[r2SCAN+rVV10] F6 Ni1 Pt1 (space group R-3): volume = 11.5 Å³/atom; vs lab value: volume = 12.00 Å³/atom (diffraction)
[r2SCAN] Al1 Ir2 Y2 (space group Immm): shear modulus = 44 GPa, Young's modulus = 119 GPa
[r2SCAN] Al4 Fe5 Ga1 (space group P4/mmm), nonmagnetic calculation: volume = 11.5 Å³/atom
[RPBE] Ge3 Te4 (space group R-3m), (0001) slab: adsorption energy of CO by RPBE = -0.01 eV, adsorption energy of COOH by RPBE = 0.70 eV, adsorption energy of CO less that of COOH by RPBE = -0.71 eV
[r2SCAN] Cs1 Hg1 Te1 (space group Immm): density = 6.07 g/cm³, energy above competing phases = 19 meV/atom, cohesive energy = 1.92 eV/atom
[r2SCAN+rVV10] NaHg2O2I (space group P6222): energy of formation = -0.84 eV/atom
[r2SCAN] Hf1 Sb1 Zr1 (space group Cmce), nonmagnetic calculation: density = 9.70 g/cm³, cohesive energy = 5.52 eV/atom, states at Fermi level = 0.557 per eV per atom
[HSE06] As26 In27 N1 (space group P1): calculated band gap = 0.21 eV
[r2SCAN+rVV10] F6 Ga1 V1 (space group R-3): density = 4.22 g/cm³, energy above competing phases = 5 meV/atom, cohesive energy = 4.78 eV/atom
[r2SCAN] Cu3 O19 Ta7 (space group P63/m): volume = 11.7 Å³/atom
[r2SCAN] Cs1 K1 S3 Sn1 (space group C2/m), (010) slab: surface energy = 0.13 J/m2
[r2SCAN] skutterudite cobalt triantimonide, temperature: 300: share of the heat-carrying phonons' scattering that is by four-phonon collisions at 300 K by the Boltzmann equation in r2SCAN = 4.0 %
[r2SCAN] F6 Mg4 O1 (space group P42/nmc): volume = 10.3 Å³/atom
[r2SCAN] Mg3 S1 Se2 (space group P-3m1): calculated band gap = 2.57 eV
[r2SCAN] Cu2CdGeSeS3 (space group Cm), neutral Cu vacancy: change of the net moment by a vacancy = 0.00 μB
[r2SCAN] Hf1 N2 Zn1 (space group P3m1): bulk modulus = 200 GPa
[r2SCAN] Al1 Fe8 Hf3 (space group R3m): energy of formation = -0.23 eV/atom
[HSE06] Ag2 Mg1 Se4 Si1 (space group I-4): net moment = 0.00 μB/atom
[r2SCAN+U] Fe4 Mg3 O24 V6 (space group P-1): calculated band gap = 2.67 eV
[r2SCAN] Rh1 Sb1 (space group Pnma): mean energy of a set of vacancies = 1.08 eV
[r2SCAN] Pd1 Rh3 (space group P4/mmm), neutral V_Pd, Pd-rich: defect formation energy = 1.45 eV
[r2SCAN] Hf1 Te3 Tl2 (space group P21/m), (001) slab: surface energy = 0.11 J/m2
[a learned potential, in random cells that it relaxed and DFT didn't] Bi1 Mo1 O22 Sr4 V6 (space group P1), pair: Mo V: ordering energy by a learned potential, in cells that it relaxed and DFT didn't = 1 meV per atom
[r2SCAN] C3 N6 Tb2 (space group R-3c): bulk modulus = 83 GPa